First-principles data

monoclinic BaPd2S4 (No. 11) by PET-OMat-S (machine-learned potential) → volume per atom 23.0 A^3/atom
half-Heusler MnNiSb (No. 216), biaxial ε∥ = +0.75%, (001) plane by LDA → volume per atom 16.1 A^3/atom; vs observed: unstrained MnNiSb (F-43m): volume = 17.16 Å³/atom (diffraction)
Ti5Zr (Amm2) by PBEsol → volume per atom 17.7 A^3/atom
Sr4ZnCdSi4O2S12 (P-4), +3% uniaxial strain along [100] by r2SCAN+D3(BJ)-ATM → volume per atom 22.9 A^3/atom
monoclinic AsGa3Sb2 (No. 8) by PBEsol → volume per atom 21.3 A^3/atom
hexagonal lead(II) selenide (No. 186) by r2SCAN+rVV10 → volume per atom 32.0 A^3/atom; vs observed: PbSe (Fm-3m): volume = 28.71 Å³/atom (diffraction)
trigonal NiTi (No. 157), at a pressure of 2 GPa by PET-OMat-S (machine-learned potential) → volume per atom 13.4 A^3/atom; vs observed: NiTi (P21/m) at ambient pressure: volume = 13.64 Å³/atom (diffraction)
palmierite-type Ba3Nb2O8, biaxial ε∥ = -1%, (0001) plane by PBEsol → volume per atom 16.7 A^3/atom; vs observed: unstrained Ba3Nb2O8 (R-3m): volume = 17.29 Å³/atom (diffraction)